Calculated properties

B₂FeNi (010) (P2₁/m, #11), 4.5 Å thick film
functional: GGA-PBEsol
work function: 5.15 eV

1T-tantalum disulphide (P-3m1, #164), 2D form, 5L
functional: r2SCAN+D3(BJ)
work function: 5.11 eV
measured: TaS2 (P-3m1): work function 5.2 eV

PtSe₆Ta₂, tungsten substitutional on tantalum in a sheet, 1 in every 6 substituted
functional: GGA-PBEsol
remark: doubtful
work function: 4.81 eV

HfInIr (10-10) (P-62m, #189), 15.5 Å thick film
functional: r2SCAN+SOC
work function: 4.26 eV

Hf₂N₄Zr₃ (10-10) (P-3m1, #164), 11.1 Å thick film
functional: HSE
work function: 3.50 eV

GeNiY₂, thin (010)-oriented layer, film thickness ~8 Å, plane indexed on the ordered lattice
functional: optB88-vdW
work function: 3.02 eV

La₄STe₃ (11-20) (R-3m, #166), 8.7 Å thick film
functional: r2SCAN+rVV10
work function: 2.69 eV

RhSrZn (010) (Pnma, #62), 9.0 Å thick film
functional: HSEsol+SOC
work function: 3.05 eV